DFT results

Task: estimate the GGA-PBEsol result for Nb6WZn [I4/mmm] (remark: without LO-TO splitting).
Answer: highest phonon wavenumber at q = 0 (without LO–TO splitting) 229 1/cm

Q: What does LAK give for tantalum hemicarbide [P-31m]?
A: The atomic volume is 14.1 Å³ per atom.
Measurements on Ta2C (P-3m1) find a volume of 13.77 Å³/atom (293 K, diffraction).

Task: estimate the GGA-PBEsol result for Mg₄SnTe₅ (magnesium tin telluride) [I4/mmm].
Answer: heat of formation -0.70 eV per atom

Q: What does GW (G0W0@r2SCAN) give for ZnInGaTe₃S [P1]?
A: The theoretical band gap is 2.00 eV.

Task: estimate the r²SCAN result for gallium nitride [P4₂/mnm].
Answer: elastic modulus C33 393.7 GPa, elastic modulus C44 90.78 GPa, Hill-averaged Poisson ratio 0.293, hardness (Vickers, empirical estimate) 13.44 GPa, longitudinal sound velocity vl (polycrystalline) 7.226 km/s and speed of sound (shear waves, polycrystal) 3.912 km/s
Experimentally, GaN (P63mc) has a Vickers hardness of 15.1 GPa and a transverse speed of sound of 4.444 km/s (single crystal, average of measured single-crystal elastic constants). Experimentally, GaN (wurtzite, P63mc) has a Poisson's ratio of 0.23 and a longitudinal speed of sound of 8 km/s.

Q: What does r2SCAN0 give for Be₄ZnSe₅ (beryllium zinc selenide) [I-4m2]?
A: The theoretical band gap is 4.44 eV.

Task: estimate the PET-OMAD-S (machine-learned potential) result for Hg₄SeTe₃ [I-42m].
Answer: bulk elastic modulus 42 GPa

Q: What does r²SCAN give for the Rh-Pt-Al compound Rh₃PtAl₄ [Pmmm] (at 6 GPa)?
A: The lattice parameter along the a axis is 3.162 Å, the unit-cell parameter b is 4.082 Å, the lattice parameter c is 8.160 Å, the ρ_calc is 9.645 g cm⁻³, the nearest-neighbor distance averaged over all atoms is 2.563 Å and the distance from aluminum to the closest atom in its first coordination shell is 2.546 Å.

Task: estimate the GGA-PBEsol result for Ca₂SrTi₂O₇ (calcium strontium titanium oxide) [I4/mmm].
Answer: Debye temperature from elastic constants 679.6 K

Q: What does r²SCAN give for InNiF6 [R-3]?
A: The heat of formation is -2.33 eV per atom.

Task: estimate the r2SCAN+D3(BJ) result for BaCaO₄ (barium calcium oxide) [C2/m].
Answer: atomic volume 14.7 Å³ per atom

Q: What does GFN1-xTB (tight binding) give for rock-salt indium arsenide (-2% biaxial strain in the (001) plane) (remark: without LO-TO splitting)?
A: The highest phonon wavenumber at q = 0 (without LO–TO splitting) is 242 1/cm.
Experiment gives unstrained InAs (zincblende, F-43m) a highest zone-centre phonon of 217.4 cm⁻¹ (300 K, polarized micro-Raman).

Q: What does AM05 give for Hf₂OSe [R3m]?
A: The density of electronic states g(E) within roughly 0.2 eV on either side of the Fermi level is 0.429 states/eV per atom and the mean Fermi speed is 4.767 10⁵ m/s.

Q: What does HSE06+D3(BJ) give for carbon dioxide [R-3c]?
A: The theoretical band gap is 8.42 eV.

Q: What does CHGNet 0.3.0 (machine-learned potential) give for L12 VPt₃ (+3% uniaxial strain along [001], other dimensions held) (remark: without LO-TO splitting)?
A: The highest phonon wavenumber at q = 0 (without LO–TO splitting) is 115 1/cm.

Q: What does GGA-PBEsol give for RbIn₂ClBr₂ [I4/mmm]?
A: The bulk elastic modulus is 19 GPa.